First-principles data

Measurements on AgCrSe2 (ordered layered phase, R3m) find a band gap of 0.5 eV (single crystal, optical conductivity from reflectivity).
Q: What does DFT-PBEsol give for AgCrSe2 (R3m) (spins ferromagnetic)?
A: The calculated band gap is 0.28 eV.

Task: estimate the DFT-PBEsol result for Mo2N (I41/amd, tetragonal).
Answer: density of states within about 0.2 eV of the Fermi level 0.693 states/eV per atom

Q: What does DFT (LDA) give for VPtS2Se2 (P3m1, trigonal)?
A: The net magnetic moment is 0.19 μB/atom.

Task: estimate the GW (G₀W₀@PBE) result for MgPbSSe (R3m, rhombohedral) (-2.4% (11-20) biaxial strain).
Answer: calculated band gap 1.22 eV

Q: What does DFT-PBE give for YSiGeNbSe8 (I-4m2, tetragonal)?
A: The volume is 26.5 Å³/atom.

Task: estimate the DFT-PBEsol result for WRu3O8 (C2/m, monoclinic) (-3% (010) biaxial strain).
Answer: lattice constant a 9.196 Å, lattice constant b 5.997 Å, lattice constant c 4.596 Å, density 8.059 g/cm³, mean distance to the nearest neighbour 1.945 Å and shortest distance from O to its first shell of neighbours 1.939 Å

Task: estimate the DFT-PBEsol result for cubic spinel ZnIn2O4 (+2% axial strain in the [110] direction).
Answer: volume 12.8 Å³/atom

Task: estimate the PET-OMat-S (machine-learned potential) result for ordered BeSe0.75S0.25 (P-43m, cubic) (-3% (111) biaxial strain).
Answer: energy relative to the unstrained cell 19.03 meV/atom and mean in-plane stress, positive in tension -6.436 GPa

Q: What does DFT-PBE give for cubic ScPb2TaO6?
A: The volume is 13.8 Å³/atom.

Q: What does CHGNet 0.3.0 (machine-learned potential) give for FeAl (Pm-3m, cubic) (+1% (001) biaxial strain)?
A: The energy relative to the unstrained cell is 1.145 meV/atom and the mean in-plane stress, positive in tension is 1.325 GPa.

Q: What does DFT-PBEsol give for La2FeAlO6 (R-3, rhombohedral) (+1.5% (0001) biaxial strain) (remark: doubtful)?
A: The largest spin moment on one atom is 2.501 μB and the energy relative to the unstrained cell is 33.16 meV/atom.

Task: estimate the DFT-r2SCAN result for ordered NiSi0.25Ge0.75 (Pm, monoclinic) (-2.4% (100) biaxial strain).
Answer: volume 12.6 Å³/atom

Task: estimate the DFT-PBE result for Ta2Nb2VN5 (Imm2, orthorhombic) (under 6 GPa pressure).
Answer: density of states within about 0.2 eV of the Fermi level 0.424 states/eV per atom

Task: estimate the DFT-PBEsol result for a sheet of CaI2 (on the lattice of PbI2).
Answer: ionization energy 6.77 eV

Q: What does DFT-PBE give for AlB2-type TaB2?
A: The density of states within about 0.2 eV of the Fermi level is 0.342 states/eV per atom, the mean Fermi velocity is 8.579 10⁵ m/s, the Drude plasma energy (mean over directions) is 9.024 eV, the Drude plasma energy (in the basal plane) is 8.916 eV, the Drude plasma energy (along c) is 9.236 eV and the resistivity times mean free path, ρλ (mean over directions) is 5.817 10⁻¹⁶ Ω m².

Task: estimate the DFT-PBEsol result for Ti2AuCuSi4 (P-4m2, tetragonal).
Answer: density 6.862 g/cm³, mean distance to the nearest neighbour 2.570 Å, lattice constant a 3.622 Å, lattice constant c 8.643 Å and mean distance from the Ti site to its 12 nearest neighbours 2.758 Å